Simulation summary

We ran rSCAN on face-centered cubic lead and found that its volume per atom is 31.1 A^3/atom. Experiment gives it a volume of 30.33 Å³/atom (diffraction). We ran MACE-MPA-0+D3(BJ) (machine-learned potential) on B2PSb in R3m, No. 160 ((0001)-plane biaxial strain: +3%, cell clamped out of plane) and found that its E_strain is 21.79 meV per atom and its mean in-plane normal stress in the tension-positive convention is 7.476 GPa. When Ni3Pb in Pm-3m, No. 221 is calculated with PBEsol (remark: without LO-TO splitting), the highest-frequency Γ mode without LO–TO splitting is 232 cm-1. When hexagonal nickel selenide in P63/mmc, No. 194 is calculated with PBEsol, the mass density is 7.755 g cm⁻³, the mean NN distance is 2.464 Å, the a-axis lattice constant is 3.651 Å, the c lattice constant is 5.107 Å and the mean distance d_avg of the 6 nearest atoms from the Se site is 2.464 Å. Measurements on it find a density of 7.2 g/cm³ (hexagonal, 298 K) and a = 3.661, c = 5.356 Å (NiAs type, 293 K, X-ray powder diffraction). When rock-salt CaO in Fm-3m (at 16 GPa) is calculated with LDA, the volume per atom is 11.8 A^3/atom. As measured, CaO (Fm-3m) at ambient pressure has a volume of 13.92 Å³/atom (298 K, diffraction). When HfTiN in Pmn21, No. 31 is calculated with r2SCAN, the calculated E_g is 0.00 eV. When TaMo2 in I4/mmm is calculated with PBEsol, the bulk resistivity at room temperature is 3.9 μΩ cm. When CaSi2 (calcium disilicide) in I4/mmm, No. 139 is calculated with PBE (remark: doubtful: the cell is unstable against strain in DFT), the elastic stiffness c11 is 54.65 GPa, the elastic stiffness c12 is 20.64 GPa, the elastic stiffness c13 is -0.11 GPa, the elastic stiffness c33 is 152.7 GPa and the elastic stiffness c44 is -22.75 GPa. We ran PBEsol on Ta2VNbC2 in P3m1 and found that its mass density is 11.32 g cm⁻³, its mean NN distance is 2.130 Å, its a-axis lattice constant is 3.054 Å, its c lattice constant is 9.625 Å and its mean distance d_avg of the 3 nearest atoms from the Nb site is 2.175 Å. When rhombohedral barium titanate (biaxially strained by +1% in the (0001) plane) is calculated with PBEsol, the volume per atom is 13.0 A^3/atom. As measured, unstrained BaTiO3 (R3m) has a volume of 12.84 Å³/atom (diffraction). We ran PBEsol on tetra-auricupride (AuCu) and found that its volume per atom is 14.2 A^3/atom. As measured, AuCu (P4/mmm) has a volume of 14.39 Å³/atom (diffraction). When β-Si3N4 in P63/m (started as P63/m) is calculated with PBEsol, the ΔE_f is -1.26 eV atom⁻¹. Experiment gives it a formation enthalpy of -828 kJ/mol, or -1.226 eV/atom (powder, 298.15 K, fluorine combustion calorimetry). We ran PET-OMAD-S (machine-learned potential) on TlBiS2 in R-3m and found that its volume per atom is 26.1 A^3/atom. When it is measured, the volume is 26.59 Å³/atom (295 K, diffraction). When Al2PSb in P3m1, No. 156 (biaxially strained by -3% in the (0001) plane) is calculated with PBE+D3(BJ), the E_strain is 21.20 meV per atom and the mean in-plane normal stress in the tension-positive convention is -4.832 GPa. We ran PBEsol on LiI (lithium iodide) in P63/mmc, No. 194 and found that its volume per atom is 25.6 A^3/atom. Measurements on LiI (Fm-3m) find a volume of 27.00 Å³/atom (diffraction). When HfZrC in R3m, No. 160 is calculated with vdW-DF-cx, the DOS near E_F (about ±0.2 eV) is 0.495 states/eV per atom, the Fermi-surface average of v_F is 3.954 10⁵ m/s, the direction-averaged Drude plasma frequency is 3.948 eV, the in-plane Drude plasma frequency is 4.210 eV, the c-axis Drude plasma frequency is 3.364 eV and the direction-averaged ρλ is 14.65 10⁻¹⁶ Ω m².